Ga2Al2NAs3 (space group Cm) / DFT (PBE) / mean atomic volume 20 Å³/atom
Mo2CoS4 (space group C2/m, No. 12), +1% (010) biaxial strain / DFT-LDA / electronic density of states near the Fermi level (within about 0.2 eV) 0.527 states/eV per atom
ScGe2SbTe5 (space group P3m1, No. 156), -1.6% (0001) biaxial strain / rVV10 / mean atomic volume 30 Å³/atom
CrVO4-type PVO4 (space group Cmcm, No. 63) / r²SCAN+D3(BJ)-ATM (remark: not the ground state) / mean atomic volume 11 Å³/atom [observed: volume = 10.65 Å³/atom (diffraction)]
TaSiC2 (space group Pmm2, No. 25) / rev-vdW-DF2 / mean atomic volume 12 Å³/atom
PbS (space group P63mc, No. 186) / vdW-DF2 / total-energy difference E − E_Cmcm -0.89 meV per atom
Li2TiWF12 (space group R-3m, No. 166), +1.5% (0001) biaxial strain / DFT-LDA (remark: doubtful) / hole effective mass (harmonic mean over directions) 5.958 m_0
TlI, nanosheet, both in-plane lattice constants changed by +3% / r2SCAN meta-GGA / strain energy per atom 8.783 meV per atom / average in-plane stress (tensile positive) 0.708 N/m
GeSb2STe3, sheet, +1.6% uniaxial strain along a shortest lattice vector, other dimensions held / MACE-MPA-0 (machine-learned potential) / strain energy per atom 1.223 meV per atom / in-plane uniaxial stress (+ tensile, − compressive) 1.099 N/m
Ti2VCN2 (space group C2/m, No. 12), -1.5% (100) biaxial strain / PW91 / theoretical band gap E_g 0.0 eV
AgCdVO4 (space group Pnma, No. 62), uniaxial [001] strain of -3.6% / PBE+U / hole effective mass (harmonic mean over directions) 1.794 m_0
W4Ag3 (space group Fmm2, No. 42), uniaxial [001] strain of -3% / SevenNet-l3i5 (machine-learned potential) / strain energy per atom 10.27 meV per atom / σ_uniaxial (tensile > 0) -6.213 GPa